Computed values

Formula & Symmetry & Case & Method & Remark & Result & observed \\
\hline
Ag3Sn & P-6m2 & P = 7.5 GPa & r2SCAN & - & mean atomic volume 18.1 Å³ per atom & Ag3Sn (Pmmn) at ambient pressure: volume 18.49 Å³/atom (diffraction) \\
hexagonal Ta5Si3 & P63/mcm & +2% biaxial strain in the (0001) plane, other dimensions held & PBEsol & - & N(E) within ~0.4 eV of EF 0.666 states/eV per atom & - \\
MgTi11Si8 & P4/m & - & PET-MAD-S 1.6 (machine-learned potential) & - & G_VRH 98.59 GPa; modulus of elasticity (Hill average) 234.1 GPa; elastic stiffness constant C11 270.0 GPa; elastic stiffness constant C12 51.54 GPa; elastic stiffness constant C13 75.03 GPa; elastic stiffness constant C33 187.4 GPa & - \\
hcp Mg & P63/mmc & -1% biaxial strain in the (0001) plane & PBE & - & N(E) within ~0.2 eV of EF 0.405 states/eV per atom; average band velocity magnitude at EF 10.07 10⁵ m/s; strain energy 1.248 meV atom⁻¹; average in-plane stress (tensile positive) -0.866 GPa & - \\
alpha-Ga4GeO8 & C2/m & - & PBE+D3(BJ) & doubtful & hole conductivity effective mass (directional harmonic mean) 3.157 mₑ & - \\
Ta3SeS5 & - & 2D sheet & MS2 & doubtful & work function φ 5.05 eV & - \\
Si4CSn3 & Pm & +0.8% [100] uniaxial strain & LDA & - & N(E) within ~0.2 eV of EF 0.219 states/eV per atom & - \\
Sn2Pb3Si3 & P3m1 & - & PET-OMAD-S (machine-learned potential) & without LO-TO splitting & highest Γ-point phonon frequency 474 cm-1 & - \\
Ti3VSi4 & Pm & - & r2SCAN & - & D_calc 4.453 g/cc; avg. NN distance rNN 2.455 Å; unit-cell parameter a 4.940 Å; lattice constant b 3.623 Å; c 6.394 Å; conventional unit cell angle β 90.70 ° & - \\
Ti3PtSi4 & Pm & - & MACE-MPA-0 (machine-learned potential) & - & G_VRH 44.93 GPa; modulus of elasticity (Hill average) 121.0 GPa; polycrystalline Poisson's ratio ν (Hill average) 0.346; longitudinal wave velocity of the polycrystalline aggregate 5.464 km s⁻¹; shear sound speed (polycrystalline) 2.650 km s⁻¹; Debye temperature from elastic constants 362.5 K & - \\
4H-Ge & - & under biaxial strain of +3% in the (10-10) plane, other dimensions fixed & GFN1-xTB (tight binding) & - & lowest zone-center optical phonon frequency (negative if imaginary) 43.27 cm-1 & - \\
InAl3AsBi3 & Cm & under biaxial strain of +1.2% in the (001) plane & r2SCAN & - & strain energy 2.298 meV atom⁻¹; average in-plane stress (tensile positive) 0.973 GPa & - \\
ordered Ta1.5Nb1.5CAs2 & P-3m1 & - & MACE-MPA-0 (machine-learned potential) & - & E_form -0.29 eV/atom & - \\
zinc-blende BP & F-43m & under biaxial strain of -1.5% in the (001) plane & LDA & - & theoretical min. direct gap 3.401 eV & BP (F-43m): smallest direct gap 4.25 eV (film, photo- and electroreflectance) \\
PtNiSi2 & P4mm & - & PBEsol & - & N(E) within ~0.2 eV of EF 0.254 states/eV per atom; average band velocity magnitude at EF 5.726 10⁵ m/s; isotropically averaged Drude plasma energy 4.728 eV; ħω_p,ab 4.483 eV; Drude plasma energy ħω_p along the c axis 5.184 eV; orientationally averaged ρλ figure of merit 16.62 10⁻¹⁶ Ω m² & - \\
ordered Zr0.5Ti0.5C & Pmmn & - & WC & - & N(E) within ~0.2 eV of EF 0.154 states/eV per atom & - \\